GGA-PBEsol run on delta-tungsten mononitride, (11-20) surface, 7.1 Å slab finished: WF = 4.5 eV [experiment: WN (phase not stated): work function = 5 eV]
GGA-PBE run on orthorhombic dimolybdenum carbide, (0 1 0) surface, 9.1 Å slab finished: WF = 4.1 eV [experiment: Mo2C (phase not stated): work function = 4.74 eV]
DFT-LDA run on palladium diantimonide (space group C2/c), (0 0 1) surface, 6.0 Å slab finished: WF = 4.9 eV
GGA-PBEsol run on Au3Li (space group Pm-3m), (111) surface, 6.9 Å film finished: WF = 4.7 eV
r2SCAN meta-GGA run on Al3 Co1 Ta1 Ti1 (space group Amm2), (0 1 0) surface, 5.5 Å slab finished: WF = 4.3 eV
r2SCAN meta-GGA run on marcasite-type copper diselenide, (0 1 0) surface, 9.2 Å slab finished: WF = 5.2 eV
GGA-PBE run on Mg2 Sb3 (space group P-3m1), (11-20) surface, 4.8 Å slab finished: WF = 4.5 eV
TPSS run on ScVSi2 (space group Pmn21), (100) surface, 5.4 Å film finished: WF = 3.8 eV
DFT-LDA run on Ni2GeSi (space group P21/m), (001) surface, 17.3 Å film finished: WF = 4.7 eV
GGA-PBEsol run on Ti2TaAl3 (space group Pmmm), (110) surface, 4.6 Å film finished: WF = 4.6 eV
r2SCAN meta-GGA run on palladium, (1 1 1) surface, 4.6 Å slab finished: WF = 5.2 eV [experiment: work function = 5.55 eV ((111) face)]
PBE+rVV10L run on indium (space group I4/mmm), (0 0 1) surface, 13.9 Å slab finished: WF = 4.0 eV [experiment: In (I4/mmm): work function = 4.09 eV (polycrystal, photoelectric effect)]
GGA-PBE run on LuHf2Zr (space group P-6m2), (11-20) surface, 6.4 Å film finished: WF = 3.1 eV
GGA-PBE run on Ga1 Li2 P1 Te1, (110)-oriented film, thickness t ≈ 10 Å (ordered-cell indices), Cu substitution at the outermost Li sites finished: WF = 4.9 eV
GGA-PBEsol run on WC-type tantalum carbide, (11-20) surface, 7.6 Å slab finished: WF = 4.0 eV [experiment: TaC (Fm-3m): work function = 3.8 eV]
GGA-PBEsol run on orthorhombic dinickel silicide, (1 0 0) surface, 4.9 Å slab finished: WF = 4.9 eV [experiment: Ni2Si (Pnma): work function = 4.9 eV]